YPtSiGe (space group Amm2, orthorhombic)
functional: MACE-MPA-0 (machine-learned potential)
relative energy E_rel (reference: C2/m ordering): 24.66 meV/atom

CdS (space group P42/mnm)
functional: DFT-PBEsol
E_f: -0.6 eV per atom
experimental value: CdS (ZnS type): formation enthalpy -162 kJ/mol

MgCd3S4 (space group R3m)
functional: DFT-r2SCAN
calculated smallest direct gap: 1.885 eV

Ca₂MgO₃ (space group Immm, orthorhombic)
functional: MACE-MPA-0 (machine-learned potential)
mean atomic volume: 13 Å³/atom

LaGeTe3 (space group P-31m)
functional: revM06
calculated smallest direct gap: 2.982 eV

Pt₂Si (space group I4/mmm, tetragonal), uniaxially strained by +1% along [110]
functional: DFT-PBEsol
mean atomic volume: 15 Å³/atom
experimental value: unstrained Pt2Si (I4/mmm): volume 15.49 Å³/atom (diffraction)

WC (space group P4/nmm, tetragonal), biaxially strained by +0.75% in the (100) plane
functional: PET-OMAD-S (machine-learned potential)
elastic strain energy: 2.099 meV/atom
average of the two in-plane principal stresses (tension taken as positive): 4.398 GPa

ZnIn₂SnP₄ (space group Pmm2, orthorhombic)
functional: WC
calculated Eg: 0.2 eV

ZrMo₂O₈ (space group P3̄m1, trigonal), uniaxially strained by +2% along [11̄00]
functional: r2SCAN+D3(BJ)
remark: doubtful: it relaxed to a cell whose proportions differ from the given one's by over 8%
effective mass of electrons: 0.88 mₑ

Cu₅Ag₄ (space group I4/m, tetragonal), in the Pd₅Ag₄ lattice
functional: DFT-r2SCAN
DOS near EF (about ±0.2 eV): 0.327 states/eV per atom

Cu₂HgSnSSe₃ (space group Cm, monoclinic), uniaxially strained by -1.5% along [001]
functional: DFT-r2SCAN
elastic strain energy: 1.076 meV/atom
stress along the uniaxial loading direction (positive for tension): -0.903 GPa

PbZnSbF (space group P4/nmm, tetragonal)
functional: DFT-r2SCAN
reflectance at 589 nm: 46.07 %
index of refraction at 589 nm: 4.773
k (589 nm): 1.439
index of refraction at 193 nm: 0.905
k (193 nm): 1.791

MnFe₂Co (space group I4/mmm, tetragonal)
functional: DFT-HSE06
remark: doubtful: it relaxed to a cell whose proportions differ from the given one's by over 8%
calculated Eg: 0.0 eV

Ti3FeRh2 (space group P4/mmm)
functional: PET-OMat-S (machine-learned potential)
C44: 56.82 GPa
polycrystalline Poisson's ratio ν (Hill average): 0.350
vL (polycrystal): 5.756 km/s
S-wave velocity of the polycrystalline material: 2.766 km/s
θD from the mean sound velocity: 381.5 K

Ba₃Pb₅O₈ (space group I4mm, tetragonal)
functional: DFT-HSE06
energy at which optical absorption first reaches 10 per micrometre: 3.134 eV
reflectance at 589 nm: 18.57 %
index of refraction at 589 nm: 2.514
k (589 nm): 0.000
index of refraction at 193 nm: 1.943
k (193 nm): 1.521

Al4GaAs5 (space group I-4)
functional: PET-OMat-S (machine-learned potential)
remark: without LO-TO splitting
highest optical phonon frequency at Γ: 347 cm^-1

CsScH₂P₂O₈ (space group P2₁/c, monoclinic), uniaxially strained by +4.5% along [100]
functional: AM05
remark: doubtful: the result may have an error that comes from the set-up or the analysis
effective mass of electrons: 3.64 mₑ

TiTa₂VS₈ (space group P2/m, monoclinic), in the HfTa₂VS₈ lattice
functional: rVV10
DOS near EF (about ±0.4 eV): 0.550 states/eV per atom
spin polarization near the Fermi level: 28.79 %
largest local spin magnetic moment μ_spin: 1.454 μ_B

ScLiO₂ (space group P6₃/mmc, hexagonal)
functional: SCAN
effective mass of electrons: 0.60 mₑ

C₇H₃ClN₂O₂ (space group P1̄, triclinic)
functional: HSE06+D3
longest center-to-vertex distance in the H coordination polyhedron: 1.084 Å

C₃₄H₂₂S₄ (space group C2/m, monoclinic)
functional: DFT (LDA)
remark: doubtful: the cell may not be fully relaxed
effective mass of electrons: 1.87 mₑ

BaSe₆ (space group C2/c, monoclinic)
functional: DFT-PBEsol
mean atomic volume: 27 Å³/atom

SrIrCo (space group Imma, orthorhombic)
functional: SevenNet-0 (machine-learned potential)
E_f: 0.0 eV per atom

Ba₂SrNb₃O₉ (space group Cmmm, orthorhombic)
functional: SCAN
remark: doubtful: it includes the strain energy of another functional's geometry
E_f: -3.1 eV per atom

In₃VO₇ (space group R3m, rhombohedral), (0001) plane strained biaxially by +2%, remaining dimensions unchanged
functional: TM
calculated smallest direct gap: 2.560 eV

RuF₂Cl₂ (space group Cmmm, orthorhombic), in the RuF₂Br₂ lattice
functional: rVV10+SOC
magnetic moment per atom: 0.4 μ_B/atom

hexagonal BaTiSe₃, uniaxially strained by -2% along [0001]
functional: rMS-RPBEl
remark: doubtful
DOS near EF (about ±0.2 eV): 0.351 states/eV per atom

La₄Bi₃Te (space group P2/c, monoclinic), biaxially strained by +0.5% in the (100) plane
functional: DFT-r2SCAN
DOS near EF (about ±0.4 eV): 0.355 states/eV per atom
elastic strain energy: 0.437 meV/atom
average of the two in-plane principal stresses (tension taken as positive): 0.383 GPa

CS2 (space group Pa-3)
functional: r2SCAN+D3(BJ)
mean atomic volume: 26 Å³/atom

Cu₂HgGeS₂Se₂ (space group Fmm2, orthorhombic)
functional: DFT-r2SCAN
E_f: -0.3 eV per atom

VNi₂Zn₃ (space group P4/mmm, tetragonal)
functional: DFT-r2SCAN
density: 8.284 g cm⁻³
mean NN distance: 2.511 Å
unit-cell parameter a: 2.667 Å
lattice parameter c: 10.27 Å
mean V-site bond distance (CN = 12): 2.681 Å

CuAgIrBr6 (space group R3), -2.4% biaxial strain in the (0001) plane
functional: r2SCAN+D3(BJ)
unit-cell parameter a: 6.459 Å
lattice parameter c: 18.28 Å
density: 6.361 g cm⁻³
mean NN distance: 2.528 Å
shortest center-to-vertex distance in the Cu coordination polyhedron: 2.586 Å
longest center-to-vertex distance in the Cu coordination polyhedron: 2.592 Å